Simulation summary

Calculations on Rb2CuAuBr2Cl4 (I4/mmm) with HSE06 yield a calculated direct band gap of 0.67 eV, a calculated SOC-corrected band gap of 0.62 eV and a calculated minimum vertical band gap in the presence of SOC of 0.72 eV. Calculations on GaAlCrF6 (C2) with HSE06 yield a calculated direct band gap of 4.33 eV. With r2SCAN, we obtain for Cs3ZnH5 (I4/mcm) a calculated direct band gap of 3.12 eV. Calculations on RbK2MnS4 (I-42m) with HSE06 yield a calculated direct band gap of 2.02 eV. Calculations on CsYI4 (C2/c) with HSE06 yield a calculated direct band gap of 4.06 eV, a calculated SOC-corrected band gap of 3.66 eV and a calculated minimum vertical band gap in the presence of SOC of 3.90 eV. Calculations on CsSn2(AsO4)3 (R-3c) with HSE06 yield a calculated direct band gap of 4.25 eV, a calculated SOC-corrected band gap of 4.25 eV and a calculated minimum vertical band gap in the presence of SOC of 4.25 eV. With HSE06, we obtain for Cs3KH4 (Cmmm) a calculated direct band gap of 3.02 eV and a calculated SOC-corrected band gap of 3.01 eV. With HSE06, we obtain for C38H18O12S2 (P-1) a calculated direct band gap of 2.47 eV and a calculated SOC-corrected band gap of 2.41 eV. With HSE06, we obtain for Nb2WO6 (P4_2/mnm) a calculated direct band gap of 0.61 eV. With HSE06, we obtain for C15H10O2 (P-1) a calculated direct band gap of 2.77 eV and a calculated SOC-corrected band gap of 2.74 eV. Calculations on Na2CaWF8 (Pmmm) with HSE06 yield a calculated direct band gap of 3.29 eV. Calculations on C12H16N2OS (P-1) with HSE06 yield a calculated direct band gap of 4.22 eV and a calculated SOC-corrected band gap of 4.18 eV. Calculations on USbSe4 (C2/m) with HSE06 yield a calculated direct band gap of 1.23 eV. Calculations on Na2CuPuCl8 (P-1) with HSE06 yield a calculated direct band gap of 2.25 eV. Calculations on LiCaAlH6 (P-31c) with HSE06 yield a calculated direct band gap of 4.06 eV and a calculated SOC-corrected band gap of 3.91 eV. With HSE06, we obtain for CaBiAlO4 (Cmcm) a calculated direct band gap of 3.49 eV, a calculated SOC-corrected band gap of 2.38 eV and a calculated minimum vertical band gap in the presence of SOC of 2.83 eV. Calculations on Mn3W(PO4)6 (R3) with HSE06 yield a calculated direct band gap of 3.23 eV and a calculated SOC-corrected band gap of 3.22 eV. With HSE06, we obtain for K3NaAg2H6 (P-3m1) a calculated direct band gap of 2.91 eV and a calculated SOC-corrected band gap of 2.75 eV. Calculations on HoO(NO3) (Pcca) with r2SCAN+rVV10 (remark: 4f levels left out) yield a calculated direct band gap of 3.30 eV. Calculations on MgNiAs2O7 (P21/c) with r2SCAN+U yield a calculated direct band gap of 3.69 eV. Calculations on C7H10AgClN2O4 (P-1) with HSE06 yield a calculated direct band gap of 4.13 eV and a calculated SOC-corrected band gap of 4.03 eV. With HSE06, we obtain for Cs2BaCeF8 (I-4m2) a calculated direct band gap of 4.56 eV, a calculated SOC-corrected band gap of 4.35 eV and a calculated minimum vertical band gap in the presence of SOC of 4.35 eV. Calculations on Y5CoSe4 (I4/m) with HSE06 yield a calculated direct band gap of 0.42 eV. Calculations on Ca4NdO(BO3)3 (Cm) with HSE06 (remark: 4f levels left out) yield a calculated direct band gap of 6.12 eV. With r2SCAN+rVV10, we obtain for CsSmSnS3 (P2_1/m) (remark: 4f levels left out) a calculated direct band gap of 1.51 eV, a calculated SOC-corrected band gap of 1.43 eV and a calculated minimum vertical band gap in the presence of SOC of 1.49 eV. Calculations on double perovskite La2CoIrO6 with HSE06 yield a calculated direct band gap of 1.45 eV. In the lab, it shows a band gap of 0.26 eV (thermal activation of resistivity). Calculations on BaHfRuO6 (P312) with HSE06 yield a calculated direct band gap of 1.29 eV. With HSE06, we obtain for Rb2SeI2Cl4 (I4/m) a calculated direct band gap of 2.34 eV, a calculated SOC-corrected band gap of 1.91 eV and a calculated minimum vertical band gap in the presence of SOC of 2.12 eV. Calculations on Ag2AuF6 (P2_1/c) with HSE06 yield a calculated direct band gap of 0.27 eV. Calculations on Sr2CaRh3O8 (R3m) with HSE06 yield a calculated direct band gap of 0.23 eV. Calculations on CsZn4(BO3)3 (P2/c) with HSE06 yield a calculated direct band gap of 4.87 eV and a calculated SOC-corrected band gap of 4.83 eV. With HSE06, we obtain for C12H12F3NO3S (P1) a calculated direct band gap of 5.02 eV and a calculated SOC-corrected band gap of 5.02 eV.